According to r2SCAN meta-GGA, Ti4W8B16H (Cm, no. 8) (ISPIN = 1) has a mean atomic volume of 9.3 Å³ per atom. According to HSE06 hybrid DFT, NaLi3Se2 (P-4m2) has a magnetic moment per atom of 0.00 Bohr magnetons per atom. At the HSE06 hybrid DFT level, Sn2P2Se6 (Pc) shows a calculated VBM–CBM gap of 2.00 eV. Experimentally, it has a band gap of 2.0 eV (77 K). At the DFT (PBEsol) level, a 2:1 CN:P mixed monolayer on the carbon face of cubic (3C) SiC(111) strained by −2.3% shows an E_graft of 0.390 eV per site.